Computed values

marcasite-type FeSe2 (Pnnm), +1% biaxial strain in the (010) plane
functional: LDA+U
atomic volume: 16.1 Å³ per atom
expt.: unstrained FeSe2 (Pnnm): volume = 16.51 Å³/atom (148 K, diffraction)

Ag5 Au3 (#6), uniaxially strained by -2% along [100]
functional: EAM (force field)
atomic volume: 16.9 Å³ per atom

2H delafossite CuInO₂, (11-20) biaxial strain, ε = -1.6%
functional: PET-MAD-S 1.6 (machine-learned potential)
atomic volume: 13.4 Å³ per atom
expt.: unstrained CuInO2 (R-3m): volume = 13.60 Å³/atom (diffraction)

Al1 Rh4 Sb1 Zr2 (#166), (0001) biaxial strain, ε = +2%
functional: PBEsol
atomic volume: 16.5 Å³ per atom

Ga2 La1 Rh3 (#191), (0001) biaxial strain, ε = -2%
functional: PBEsol
atomic volume: 16.7 Å³ per atom

Al2 As1 Sb1 (#160), uniaxially strained by +3% along [11-20]
functional: SevenNet-0 (machine-learned potential)
atomic volume: 26.9 Å³ per atom

wurtzite InAs
functional: revPBE
atomic volume: 30.1 Å³ per atom
expt.: InAs (F-43m): volume = 27.79 Å³/atom (diffraction)

S3 Se1 Sn4 (#166), P = 1.5 GPa
functional: PW91
atomic volume: 25.5 Å³ per atom

Ge3 N8 Sn3 (#6), (001) biaxial strain, ε = +1.5%
functional: PET-OMAD-S (machine-learned potential)
atomic volume: 14.4 Å³ per atom

InN (P-6m2)
functional: r2SCAN
atomic volume: 13.1 Å³ per atom
expt.: InN (P63mc): volume = 15.39 Å³/atom (diffraction)

Nb1 O5 Ta1 (#8)
functional: MACE-MPA-0+D3(BJ) (machine-learned potential)
atomic volume: 17.3 Å³ per atom

Li2AuSn (F-43m)
functional: r2SCAN
atomic volume: 17.0 Å³ per atom
expt.: volume = 16.68 Å³/atom (diffraction)

ScAlS2Se (P2/m)
functional: PBEsol
atomic volume: 21.4 Å³ per atom

chalcopyrite ZnSnAs₂
functional: PBE
atomic volume: 26.3 Å³ per atom
expt.: volume = 25.04 Å³/atom (diffraction)

Bi1 Ge1 Sb1 Se4 (#119)
functional: r2SCAN
atomic volume: 27.1 Å³ per atom

S (#221)
functional: LDA
atomic volume: 16.2 Å³ per atom
expt.: S (Fddd): volume = 25.76 Å³/atom (298 K, diffraction)

F2 Ge1 N2 Si1 (#65)
functional: PBE+D3(BJ)
atomic volume: 10.2 Å³ per atom

Au2 Na1 (#227), (001) biaxial strain, ε = -1.5%
functional: r2SCAN
atomic volume: 19.9 Å³ per atom
expt.: unstrained Au2 Na1 (Fd-3m): volume = 20.16 Å³/atom (diffraction)

rutile-type ZrO₂
functional: PBE
atomic volume: 13.1 Å³ per atom
expt.: ZrO2 (P21/c): volume = 11.73 Å³/atom (298 K, diffraction)

Mg7 Se1 Te6 (#166), (0001) biaxial strain, ε = -1.2%
functional: PET-OMat-S+D3(BJ) (machine-learned potential)
atomic volume: 24.2 Å³ per atom

PtCoPd6 (R-3m)
functional: EAM (force field)
atomic volume: 14.7 Å³ per atom

Co4 Fe1 Ni1 (#156), (0001) biaxial strain, ε = -0.5%
functional: PBEsol
atomic volume: 10.5 Å³ per atom

2H-SiC (#186), uniaxially strained by -1.5% along [0001]
functional: LDA
atomic volume: 10.0 Å³ per atom
expt.: unstrained SiC (P63mc): volume = 10.34 Å³/atom (diffraction)

Ge3Si5 (Cm), -1.5% uniaxial strain along [100]
functional: PET-OMat-S (machine-learned potential)
atomic volume: 21.3 Å³ per atom